Simulation summary

Crystal; Symmetry; Case; experiment; Theory; Remark; Calculated E_gap [eV]
Ba3ZrTi2O9; #164; -; -; PBEsol; -; 2.1
NbHfSe2Te2; #10; -; -; r2SCAN+rVV10; -; 0.0
Cs4ZnCl6; Im-3m; +3% uniaxial strain along [001]; -; HSE06@PBE; -; 5.2
Mg2Sn3O5; I-4m2; on the lattice of Mg2Zn3O5; -; SCAN; -; 0.0
VPtS2Se2; #6; on the lattice of SnPtS2Se2; -; PBE+D3(BJ); -; 0.0
ordered Hf0.5Zr0.5O2; #11; -0.5% biaxial strain in the (010) plane; -; PBE; -; 4.2
ordered Ba0.5Sr0.5Au5; #191; +1.6% uniaxial strain along [0001]; -; LDA; -; 0.0
ordered Mg0.375Zn0.625O; #6; -; -; HSE06@PBE; -; 3.2
CaSn3O4; -; atomically thin sheet, +2% biaxial strain in its plane; -; HSE06@PBE; -; 2.8
argutite (GeO2); -; +1% uniaxial strain along [100]; unstrained GeO2 (rutile, P42/mnm): band gap 4.68 eV; PBEsol+D3(BJ); -; 1.6
In4Te2SeS; P3m1; P3m1 order with 12% unlike pairs; -; PBE0@PBE; -; 0.9
TaTi2MoCN3; P3m1; -; -; HSE03; -; 0.0
Si2CGe; #115; +1% biaxial strain in the (001) plane; -; r2SCAN; -; 0.0
ScYAl2N4; #6; -; -; GW (G₀W₀@PBE); -; 3.2
ordered Sn0.5Ge0.5O2; #65; -; -; HSE06; -; 2.4
ordered Ba0.5Sr0.5TiO3; #8; -; Ba0.5Sr0.5TiO3 (alloy, Pm-3m): optical gap 3.96 eV (film); HSE06; -; 3.6
ordered Hf0.5Ti0.5O2; #31; +1.12% shear strain between [001] and [010]; Hf0.5Ti0.5O2 (orthorhombic, Pbcn): optical gap 3.42 eV (film, annealed, indirect allowed transition, XPS Hf:Ti 0.38:0.62, optical absorption); PBE; -; 3.4
BiO2; #136; started as Imma; BiO2 (C2/c): optical gap 2.0 eV (at an unstated temperature); r2SCAN+rVV10; -; 0.0
GeSb2Se4; -; sheet; -; rev-vdW-DF2; doubtful: the gap is so narrow that the bands may be crossed or inverted; 0.1
ordered Cd0.5Zn0.5S; #156; -; -; PBE; -; 1.3
NbReS2Te2; #31; +1.2% biaxial strain in the (001) plane; -; LDA; -; 0.0
ReSb4; #2; +1% biaxial strain in the (100) plane; -; PBE; -; 0.0
PbZrO2Br2; P4mm; -; -; PBE0@PBE; -; 3.8
rhombohedral Al4C3; -; +1.5% biaxial strain in the (0001) plane; unstrained Al4C3 (R-3m): band gap 2.0 eV (approximate value); HSE06; -; 2.1